BiAs3Se2Te4 (space group R3m)
functional: rev-vdW-DF2
density: 6.574 g/cm³
mean distance to the nearest neighbour: 2.875 Å
lattice constant a: 4.082 Å
lattice constant c: 57.87 Å
mean distance from the As site to its 6 nearest neighbours: 2.881 Å

Mg1 O8 Pb1 Pt6 (space group Pm$\bar{3}$)
functional: PBE
density: 12.69 g/cm³
mean distance to the nearest neighbour: 2.135 Å
lattice constant a: 5.850 Å
mean distance from the Pb site to its 8 nearest neighbours: 2.747 Å

Co7 Ge6 Zr4 (space group Im$\bar{3}$m), uniaxial [001] strain of +1.5%
functional: PBE
density: 8.174 g/cm³
mean distance to the nearest neighbour: 2.516 Å
shortest distance from Ge to its first shell of neighbours: 2.425 Å
longest distance from Ge to its first shell of neighbours: 2.878 Å
mean transverse strain: -0.413 %

spinel Lu$_{2}$CdSe$_{4}$, (110) in-plane biaxial strain of +0.5%
functional: PBEsol
density: 6.854 g/cm³
mean distance to the nearest neighbour: 2.679 Å
shortest distance from Lu to its first shell of neighbours: 2.778 Å
longest distance from Lu to its first shell of neighbours: 2.782 Å
strain normal to the (110) plane: -0.495 %
experimental value: unstrained Lu2CdSe4 (spinel, Fd-3m): density 6.76 g/cm³ (X-ray density)

alpha-manganese monosulfide, (001) in-plane biaxial strain of -1.2%
functional: PBE
remark: not the ground state
density: 4.431 g/cm³
mean distance to the nearest neighbour: 2.521 Å
shortest distance from Mn to its first shell of neighbours: 2.521 Å
longest distance from Mn to its first shell of neighbours: 2.566 Å
strain normal to the (001) plane: 0.574 %
experimental value: unstrained MnS (rock salt, Fm-3m): density 4.0546 g/cm³ (298 K, X-ray density)

Mn1 Ni1 Pd1 Pt1 (space group Pmmm)
functional: PBEsol
density: 12.97 g/cm³
mean distance to the nearest neighbour: 2.638 Å
lattice constant a: 3.665 Å
lattice constant b: 3.795 Å
lattice constant c: 3.822 Å
mean distance from the Mn site to its 12 nearest neighbours: 2.659 Å

zinc tin nitride (space group P3m1)
functional: rev-vdW-DF2
density: 6.362 g/cm³
mean distance to the nearest neighbour: 2.054 Å
lattice constant a: 3.406 Å
lattice constant c: 5.512 Å
mean distance from the Zn site to its 4 nearest neighbours: 2.058 Å

Ge1 O8 Si1 Sn2 (space group Pmmn)
functional: r2SCAN
density: 6.245 g/cm³
mean distance to the nearest neighbour: 1.862 Å
lattice constant a: 6.408 Å
lattice constant b: 6.453 Å
lattice constant c: 5.995 Å

scandium aluminate (space group R3c)
functional: PBE
density: 3.950 g/cm³
mean distance to the nearest neighbour: 1.931 Å
lattice constant a: 5.111 Å
lattice constant c: 13.37 Å
mean distance from the Al site to its 6 nearest neighbours: 1.949 Å
experimental value: ScAlO3 (perovskite, Pnma): density 4.28 g/cm³

cesium hexafluorobismuthate (space group R$\bar{3}$)
functional: LDA
density: 5.739 g/cm³
mean distance to the nearest neighbour: 2.126 Å
lattice constant a: 7.649 Å
lattice constant c: 7.810 Å
mean distance from the Bi site to its 6 nearest neighbours: 2.009 Å
experimental value: a = 7.93, c = 8.274 Å (diffraction)

Hf1 S8 Sn3 (space group P2/m)
functional: PBE+D3(BJ)
density: 4.890 g/cm³
mean distance to the nearest neighbour: 2.565 Å
lattice constant a: 6.353 Å
lattice constant b: 3.645 Å
lattice constant c: 11.60 Å
β of the conventional cell: 90.80 °

Hf1 O8 Si2 Sn1 (space group Pm)
functional: PBEsol
density: 6.650 g/cm³
mean distance to the nearest neighbour: 1.862 Å
lattice constant a: 4.447 Å
lattice constant b: 2.966 Å
lattice constant c: 9.113 Å
β of the conventional cell: 90.00 °